RbMnZnAs2 (space group P42/mmc) was studied in r2SCAN, where its energy of formation equals -0.55 eV/atom.

Li6PuZr2N6 (space group No. 162) was studied in r2SCAN, where its energy of formation equals -1.22 eV/atom.

monoclinic lanthanum tantalate (space group No. 14) was studied in r2SCAN, where its density equals 7.78 g/cm³, its energy above competing phases equals -54 meV/atom and its cohesive energy equals 7.40 eV/atom.

Within r2SCAN+rVV10, the Rh6RuTe8 (10-10) surface (space group No. 164) is found to have a surface energy of 0.76 J/m2.

Within HSE06, as a correction to r2SCAN+rVV10, the WBS4 (001) surface (space group No. 1) is found to have an ionisation energy by HSE06 of 5.52 eV and an electron affinity by HSE06 of 3.68 eV.

IrSbS3 (space group No. 62) was studied in HSE06, where its computed least direct gap equals 1.81 eV.

In8Ga24O47Te (space group No. 1) was studied in HSE06, where its computed band gap with spin-orbit coupling equals 2.11 eV, its density equals 6.14 g/cm³ and its energy above competing phases equals 58 meV/atom.

Within r2SCAN+rVV10, CsNdSe2 (space group P63/mmc) (remark: 4f moments left out) is found to have a net moment of 0.00 μB/atom.

Sr3LaH9 (space group No. 51) was studied in r2SCAN, where its density equals 3.57 g/cm³, its energy above competing phases equals 37 meV/atom and its cohesive energy equals 2.97 eV/atom.

Ni2V4MoO15 (space group No. 2) was studied in r2SCAN+U+rVV10 (remark: the magnetic order is undecided), where its largest atomic moment equals 1.67 μB, its magnetisation equals 0.00 T and its lead of parallel spins over the best other order equals 0.0 meV per magnetic atom.

BaLaTi2N4 (space group No. 129) was studied in r2SCAN, where its surface energy of the lowest termination of the easiest face equals 0.26 J/m² and its work function of the lowest termination of the easiest face equals 2.66 eV.

Within r2SCAN, ScH2Br (space group No. 29) is found to have a bulk modulus of 25 GPa.

TcSn15Ge32Si16 (space group P-4) was studied in r2SCAN, where its energy of formation equals 0.07 eV/atom.

Within r2SCAN+rVV10, the Co2ZnGa4Ge (111) surface (space group No. 6) (nonmagnetic calculation) is found to have a surface energy of 1.24 J/m2.

Experimentally, Si (Fd-3m) has a volume of 20.02 Å³/atom (diffraction). silicon (space group No. 162) was studied in r2SCAN, where its volume equals 21.3 Å³/atom.

Within r2SCAN+rVV10, PtSbTe (space group P213) is found to have a bulk modulus of 106 GPa.

Within the study of adsorption in HSE06+D4 (starting from r2SCAN's structures), the SrCu2O4 (001) surface (space group No. 88) (slab: large) is found to have an adsorption energy of O by HSE06+D4 of 2.72 eV.

B6PoO12 (space group No. 148) was studied in r2SCAN+rVV10, where its shear modulus equals 33 GPa and its Young's modulus equals 84 GPa.

When BiAsO4 (phase not stated) is measured, the formation enthalpy is -795.21 kJ/mol (298.15 K). BiAsO4 (space group I41/a) was studied in HSE06, where its energy of formation equals -1.29 eV/atom.

DySCl (space group No. 59) was studied in r2SCAN+rVV10 (remark: 4f moments left out), where its net moment equals 0.00 μB/atom.

Within HSE06 with spin-orbit coupling where it matters, at 300 K, ilmenite-type calcium stannate is found to have a density-of-states mass of the electrons in HSE06 of 0.38 mₑ.

A Be-on-Al substitution (Be_Al) in CsRbTlAlS4 (space group No. 5) was studied in r2SCAN, against HSE06's band edges, where its defect's donor level, below the conduction-band bottom equals 1.59 eV, its defect's acceptor level, above the valence-band top equals 1.45 eV and its defect's deepest level, from the nearer band edge equals 1.45 eV.

Within DD-RSH-CAM with spin-orbit coupling, Yb2ScTaO6 (space group No. 146) is found to have a computed excess of the least direct gap over the band gap by DD-RSH-CAM of 0.02 eV.

Ru3Ir (space group R-3m) was studied in r2SCAN, where its computed band gap equals 0.00 eV.

Within r2SCAN, the NiCuGe2 (111) surface (space group No. 51) (nonmagnetic calculation) is found to have a surface energy of 1.05 J/m2.

Within r2SCAN+rVV10, the MoSi7Se8S8 (100) surface (space group No. 1) is found to have a surface energy of 0.11 J/m2.

Within r2SCAN+U, at the ground state's structure, LiGd2SiB3O10 (space group No. 7) is found to have an estimated depth of Ce³⁺'s 5d level below the conduction band of 0.82 eV.

Bi9AuNb4W4O36 (space group No. 6) was studied in HSE06, where its computed band gap equals 2.54 eV.

Within r2SCAN+rVV10, SrGeOSe2 (space group P212121) is found to have an energy of formation of -1.61 eV/atom.

AgHgCd35Te24Se12 (space group No. 115) (nonmagnetic calculation) was studied in r2SCAN+rVV10, where its density equals 5.84 g/cm³, its cohesive energy equals 2.49 eV/atom and its states at Fermi level equals 0.091 per eV per atom.

Within HSE06, Y13HfGe7Se7 (space group No. 5) is found to have a volume of 24.3 Å³/atom.

Within r2SCAN+rVV10, the (0001) surface of CaIn2Te2Se2 (space group R-3m) is found to have an ionization energy of 5.43 eV.